Calculated properties

paraelectric SbSI; r²SCAN; energy of formation: -0.37 eV/atom; vs experiment: SbSI (phase not stated): formation enthalpy = -25.4 kcal/mol (vapour pressure measurement)
stannite Cu2CdSnSe4 (I-42m); r²SCAN+D3; energy of formation: -0.43 eV/atom
alpha-Al<sub>2</sub>O<sub>3</sub> (R-3c); HSE06; energy of formation: -3.15 eV/atom; vs experiment: formation enthalpy = -1675.7 kJ/mol (corundum, single crystal, 298.15 K, combustion calorimetry)
orthorhombic NiSi (Pnma); AM05; energy of formation: -0.61 eV/atom; vs experiment: formation enthalpy = -20.6 kcal/mol (298 K)
cubic LaH<sub>2</sub>; SCAN; energy of formation: -0.74 eV/atom; vs experiment: formation enthalpy = -48.3 kcal/mol (298 K)
zinc blende ZnS (F-43m); HSE06; energy of formation: -0.97 eV/atom; vs experiment: formation enthalpy = -205.98 kJ/mol (298 K, more stable of two crystalline forms)
B20 CoSi (P213); PBE; energy of formation: -0.60 eV/atom; vs experiment: formation enthalpy = -100 kJ/mol (298 K)
MoSi2-type Al<sub>2</sub>Os; PBEsol; energy of formation: -0.54 eV/atom
cubic AlTiNi<sub>2</sub> (Fm-3m); AM05; energy of formation: -0.63 eV/atom
cubic TbN (Fm-3m); HSE06; energy of formation: -1.75 eV/atom; vs experiment: formation enthalpy = -350 kJ/mol (powder, 298 K, oxide melt solution calorimetry)
tetragonal AlNaGe (P4/nmm); revTPSS; energy of formation: -0.22 eV/atom
hexagonal La<sub>5</sub>Ge<sub>3</sub> (P6<sub>3</sub>/mcm); r²SCAN; energy of formation: -0.81 eV/atom
calcite CaCO<sub>3</sub> (R-3c); PBE; energy of formation: -2.27 eV/atom; vs experiment: formation enthalpy = -288.4 kcal/mol (298 K)
cubic ZrBaO<sub>3</sub>; PBE+D3; energy of formation: -3.37 eV/atom; vs experiment: formation enthalpy = -1780 kJ/mol (298 K, Barin's thermochemical tables)
hexagonal Sc3In (P63/mmc); SCAN; energy of formation: -0.41 eV/atom
L12 Pt<sub>3</sub>Lu (Pm-3m); optB88-vdW; energy of formation: -1.08 eV/atom